Calculated properties

C9Cl5N (P-1) | r2SCAN+D3(BJ) | V/N 17.2 Å³/atom
cubic titanium monoxide (Fm$\bar{3}$m) | LAK | D(E) averaged from about 0.2 eV below to about 0.2 eV above E$_{F}$ 0.654 states/eV per atom | average band velocity magnitude at E$_{F}$ 5.607 10⁵ m/s | total-energy difference E − E_P$\bar{6}$2m 364.6 meV per atom
tetragonal Hf$_{2}$Ir$_{2}$CoNiAl$_{2}$ (P$\bar{4}$m2) | SevenNet-l3i5 (machine-learned potential) (remark: doubtful: it relaxed to a cell whose proportions differ from the given one's by over 8%) | V/N 15.0 Å³/atom
SnGe4Si7 (P3m1), +1.5% biaxial strain in the (0001) plane | PBEsol | V/N 22.5 Å³/atom
orthorhombic barium tungstate (Cmcm) | LDA | computed smallest valence-to-conduction band gap at the same k-point 2.092 eV
cubic IrMn$_{7}$ (Fm$\bar{3}$m) | PBEsol | D(E) averaged from about 0.2 eV below to about 0.2 eV above E$_{F}$ 1.515 states/eV per atom | largest on-site spin moment 0.000 μB
BiSb3Te6 (C2/c) | PBEsol | V/N 31.1 Å³/atom
trigonal SnCdS$_{2}$ (P$\bar{3}$m1) | PBEsol | modulus of rigidity (Hill average) 26.59 GPa | modulus of elasticity (Hill average) 70.85 GPa | single-crystal elastic constant C11 98.49 GPa | single-crystal elastic constant C12 49.36 GPa | single-crystal elastic constant C13 51.10 GPa | single-crystal elastic constant C33 141.6 GPa
Mg6CdAl (P4/mmm), on the lattice of Mg6InAl | r2SCAN | mean nearest-neighbour (NN) spacing 3.086 angstrom | mean bond length between the Cd site and its 12 nearest neighbours 3.138 angstrom
monoclinic cobalt digermanide (C2/m), +3% isotropic strain within the (001) plane | r2SCAN+rVV10 | D(E) averaged from about 0.2 eV below to about 0.2 eV above E$_{F}$ 0.522 states/eV per atom
tetragonal Pd$_{9}$CuSn$_{2}$ (P4/mmm), under uniaxial strain of -2% in the [110] direction | PET-OMat-S (machine-learned potential) | V/N 15.8 Å³/atom
RuAgCu2 (P2/m) | LDA (remark: without LO-TO splitting) | top zone-centre optical mode 276 cm-1
orthorhombic potassium aluminate, +0.8% isotropic strain within the (001) plane | PBEsol | V/N 14.4 Å³/atom; vs lab value: unstrained KAlO2 (Pbca): volume 14.35 Å³/atom (diffraction)
AgCdAsS4 (I-4) | LDA | V/N 23.1 Å³/atom
BaSr2O3 (Immm), Imm2 order | PBEsol | V/N 18.1 Å³/atom
hexagonal barium titanium selenide | LAK (remark: doubtful) | D(E) averaged from about 0.2 eV below to about 0.2 eV above E$_{F}$ 0.196 states/eV per atom